Calculations on ZrW2O8 (space group P-3m1) with HISS yield a theoretical minimum direct band gap of 5.909 eV. Experiment gives ZrW2O8 (P213) a band gap of 4.0 eV (powder).

With hybrid DFT (HSE06), we obtain for AgTlSe (space group Pnma) (-0.8% biaxial strain in the (010) plane) a theoretical minimum direct band gap of 1.198 eV, a total energy per atom referenced to zero strain of 0.447 meV/atom and a mean in-plane stress σ∥ (positive = tensile) of -0.379 GPa.

With evGW0@r²SCAN, we obtain for AgAsO3 (space group C2/m) a theoretical minimum direct band gap of 2.203 eV.

With DSH, we obtain for Cd2InSbO6 (space group R3) a theoretical minimum direct band gap of 3.419 eV.

Calculations on BaAu2Te2 (space group I4/mmm) with r²SCANh yield a theoretical minimum direct band gap of 0.997 eV.

With LDA (VWN), we obtain for K2TeCl4 (space group I4/mmm) a theoretical minimum direct band gap of 2.001 eV.

With evGW0@PBEsol, we obtain for Cs2TlVSe4 (space group I-42m) (at 1 GPa) a theoretical minimum direct band gap of 3.456 eV.

Calculations on Sc3In2N5 (space group C2/m) with evGW0@r²SCAN yield a theoretical minimum direct band gap of 2.754 eV.

Calculations on MgHfF6 (space group C2/m) (on the lattice of MgTiF6) with AK13 yield a theoretical minimum direct band gap of 8.628 eV.

Calculations on HfZr2Co3Zn3In3 (space group Imm2) (+1% biaxial strain in the (001) plane) with HSEsol (remark: doubtful: the gap is so narrow that the bands may be crossed or inverted) yield a theoretical minimum direct band gap of 0.378 eV.

Calculations on Li2MgC2O6 (space group R-3m) with DFT (r2SCAN) yield a theoretical minimum direct band gap of 3.972 eV.

With hybrid DFT (HSE06), we obtain for NaLiRaSnSe4 (space group I-4) (+3.6% uniaxial strain along [001]) a theoretical minimum direct band gap of 2.996 eV.

With GW (G0W0 from r²SCAN), we obtain for PbCdSe2 (space group R-3m) (+2% uniaxial strain along [0001], other dimensions held) a theoretical minimum direct band gap of 1.384 eV.

With N12-SX, we obtain for K2HfH6 (space group P-62m) a theoretical minimum direct band gap of 5.357 eV.

With PBEsol+D3(BJ), we obtain for AgAlSiSe4 (space group I-4) a theoretical minimum direct band gap of 2.103 eV.

Calculations on Sr2Zn3O5 (space group Immm) with HISS yield a theoretical minimum direct band gap of 3.107 eV and an orientationally averaged effective hole mass (harmonic average) of 1.200 m₀.

With hybrid DFT (HSE06), we obtain for Mg6ZnO7 (space group I4/mmm) a theoretical minimum direct band gap of 5.574 eV.

Calculations on K3GeSe3 (space group C2/m) (-3.6% biaxial strain in the (010) plane, other dimensions held) with DFT (PBEsol) yield a theoretical minimum direct band gap of 1.992 eV.

Calculations on In3Al2As5 (space group R3m) (+3% uniaxial strain along [0001]) with hybrid DFT (HSE06) yield a theoretical minimum direct band gap of 0.747 eV, a total energy per atom referenced to zero strain of 8.104 meV/atom and a uniaxial stress σ (positive in tension) of 3.306 GPa.

Calculations on Tl3NbO4 (space group Imm2) (at 6 GPa) with hybrid DFT (HSE06) yield a theoretical minimum direct band gap of 3.193 eV.

Calculations on Pb2SSe (space group C2/m) (-1% biaxial strain in the (001) plane) with DFT-LDA (remark: doubtful: the gap is so narrow that the bands may be crossed or inverted) yield a theoretical minimum direct band gap of 0.199 eV. As measured, unstrained PbS0.5Se0.5 (alloy, Fm-3m) has a band gap of 0.33 eV (300 K).

Calculations on InGa3N4 (space group Amm2) (+2% biaxial strain in the (001) plane, other dimensions held) with MVS yield a theoretical minimum direct band gap of 1.372 eV. Experiment gives InGa3N4 (alloy, P63mc) a band gap of 2.55 eV (film, 105 nm, 295 K, optical transmission).

With hybrid DFT (HSE06), we obtain for AlInF4 (space group C2/c) (remark: doubtful) a theoretical minimum direct band gap of 3.942 eV.

Calculations on BaZnBO3F (space group P-6) (+3% biaxial strain in the (11-20) plane) with r²SCAN+D3(BJ)-ATM yield a theoretical minimum direct band gap of 4.561 eV.

Calculations on Ba2YAuO6 (space group Fm-3m) with optPBE-vdW yield a theoretical minimum direct band gap of 1.575 eV.

Calculations on CdHgTeSe (space group Cm) (on the lattice of MgHgTeSe) with B1WC yield a theoretical minimum direct band gap of 0.628 eV.

With BEEF-vdW, we obtain for GeBi2SeTe3 (space group R3m) a theoretical minimum direct band gap of 0.253 eV.

With DFT (r2SCAN), we obtain for zinc-blende BeS (space group F-43m) (+1% biaxial strain in the (111) plane) a theoretical minimum direct band gap of 6.138 eV.

With hybrid DFT (HSE06), we obtain for RhNbO4 (space group Cmmm) (remark: doubtful) a theoretical minimum direct band gap of 0.916 eV.

With hybrid DFT (HSE06), we obtain for Al4CO4 (space group Cmc2_1) (-0.5% biaxial strain in the (001) plane) a theoretical minimum direct band gap of 5.384 eV.

With AM05, we obtain for BeZn2S2Se (space group I-4m2) a theoretical minimum direct band gap of 2.345 eV.

With hybrid DFT (HSE06), we obtain for Al3PAsSb (space group P3m1) a theoretical minimum direct band gap of 1.400 eV.